Computed values

At the r2SCAN+rVV10 level, orthorhombic SrNiSn4 intermetallic (Cmcm) shows a volume of 24 Å³ per atom.
At the DFT-HSE06 level, In3VO6 (R-3) shows an energy of formation of -1.9 eV per atom.
According to DFT-r2SCAN, monoclinic holmium mercury oxide (Ho2HgO4) (C2/m) has a density of 9.08 g/cm³ and an energy above competing phases of -17 meV/atom.
At the r2SCAN+D4 level, 1T'-TaTe2 (C2/m) (orbitals: Ta Te) shows a share of Ta s in the states at a free layer's Fermi level of 1 %, a share of Ta d in the states at a free layer's Fermi level of 61 %, a share of Te s in the states at a free layer's Fermi level of 0.00 % and a share of Te p in the states at a free layer's Fermi level of 36 %.
According to the study of a defect (r2SCAN, against HSE06's band edges), Al at the Ge position in tetragonal MgGeAs2 (I-42d) has a defect's formation energy in mid-gap, under the growth that favours it of 0.28 eV.
According to r2SCAN+U, tetragonal Mn4OF6 (P42/nmc) has a bulk modulus of 110 GPa.
According to DFT-r2SCAN, cubic scandium germanide (ScGe) (Fm-3m) (spin-unpolarized) has a density of 4.65 g/cm³, a cohesive energy of 4.56 eV/atom and a states at Fermi level of 0.809 per eV per atom.
At the DFT-r2SCAN level, cubic Ca6Sn2NF (Fm-3m) shows a density of 3.63 g/cm³, an energy above competing phases of -46 meV/atom and a cohesive energy of 3.91 eV/atom.
At the DFT-r2SCAN level, Hf3NiO (Cmcm) shows a computed band gap of 0.0 eV.
At the r2SCAN+rVV10 level, monoclinic scandium sulfide (Sc5S2) (C2/c) shows a net moment of 0.0 μB per atom.
According to DFT-r2SCAN, the (001) surface plane of tetragonal Sc16CrAl47 intermetallic (I4/mmm) has a surface energy of 1.5 J/m².
According to DFT-HSE06, monoclinic lithium zinc vanadium oxide (LiZn2V3O8) (C2/m) has a computed band gap of 1.9 eV.
According to r2SCAN+U, orthorhombic barium manganese oxide (Ba6Mn5O16) (Cmce) has a largest atomic moment of 2.54 μB, a magnetisation of 0.00 T and a lead of parallel spins over the best other order of -46 meV per magnetic atom.
At the a Pourbaix diagram (r2SCAN, with tabulated energies of ions and oxides) level, L12 Ni3Ge (Pm-3m) (pH: 7) shows a driving force to decompose in water at pH 7 and 1.23 V of 2.97 eV per atom, a share of its atoms other than O and H that dissolve or leave as gas at pH 7 and 1.23 V of 100 % and a volume of the solids with oxygen that it turns into at pH 7 and 1.23 V, over its own of 0.0.
According to a hydrogen-like model (on r2SCAN's band mass), Ga on Si's site in Ir3Si5 (P21/c) (remark: a hydrogen-like estimate) has a defect's acceptor level, above the valence-band top of 0.01 eV and a defect's deepest level, from the nearer band edge of 0.01 eV.
At the r2SCAN+rVV10 level, zinc-blende GaP (F-43m) shows a density of 4.16 g/cm³, an energy above competing phases of -438 meV/atom and a cohesive energy of 3.80 eV/atom. In experiments on GaP (F-43m), the density is 4130 kg/m³ (cubic -43m) and the cohesive energy is 168.8 kcal/mol (sphalerite, heat of atomization from formation and evaporation heats).
At the DFT-r2SCAN level, monoclinic radium vanadium oxide (Ra3V4O13) (C2/c) shows a shear modulus of 16 GPa and a Young's modulus of 43 GPa.
At the DFT-r2SCAN level, cubic scandium indium oxide (Sc3In5O12) (Ia-3d) shows a computed band gap of 2.4 eV.
According to r2SCAN+rVV10, the (01-1) surface plane of triclinic potassium lead oxide (K2PbO2) (P-1) has a surface energy of 0.2 J/m².
At the an optimally tuned hybrid with spin-orbit coupling level, monoclinic Ag2CdSiSeS3 (Cm) shows a computed band gap of 2.3 eV.
According to DFT-r2SCAN, monoclinic barium titanium oxide (BaTi2O5) (C2) has a depth of the self-trapped electron's level of 0.89 eV, an electron self-trapping energy of 0.25 eV and a self-trapping energy of an electron on a metal or metalloid of 0.25 eV.
At the DFT-r2SCAN level, a Ni interstitial defect in cubic zinc nitride (Zn3N2) (Ia-3) (remark: may include the filling of a band, with the framework broken) shows a binding energy of one added Ni atom of -1.95 eV.
According to DFT-PBEsol, the (102) surface plane of tetragonal Nb5Cu intermetallic (P4/mmm) has a surface energy of 2.5 J/m².
At the DFT-r2SCAN level, the (111) surface plane of tetragonal vanadium germanide (V5Ge3) (I4/mcm) shows a surface energy of 1.9 J/m².
At the HSE06 with spin-orbit coupling where it matters, averaged at 300 K, over all directions level, monoclinic gallium aluminum antimonide (GaAl2Sb3) (Cc) shows a mean hole mass in HSE06 of 0.35 mₑ.
At the r2SCAN+rVV10 level, monoclinic potassium tin selenide (K2Sn2Se5) (C2/c) shows a shear modulus of 13 GPa and a Young's modulus of 33 GPa.
At the r2SCAN+D4 level, Bi2Se2S (R-3m) shows a bulk modulus of 31 GPa.
According to r2SCAN+rVV10, the (110) surface of ThTaGe2 (Pnma) has a surface energy of 1.6 J/m².
According to DFT-r2SCAN, the (100) surface plane of tetragonal Sm5Ir3 intermetallic (P4/ncc) has a work function of 3.1 eV.
At the r2SCAN+rVV10 level, the (0001) surface of Ti3SnC2 MAX phase (P63/mmc) shows a surface energy of 2.1 J/m².
At the an optimally tuned hybrid (PBE-based) level, monoclinic Cu2CdGeSeS3 (Cm) shows a tuned share of exact exchange at short range of 26.3 % and a spread of the Wannier function that it's tuned on of 0.72 Å².
At the r2SCAN, against HSE06's band edges level, B at the Ti position in trigonal titanium tin oxide (Ti2SnO6) (P-31m) shows a defect's donor level, below the conduction-band bottom of 2.76 eV, a defect's deepest level, from the nearer band edge of 0.71 eV and a B's acceptor level above the valence-band top of 0.71 eV.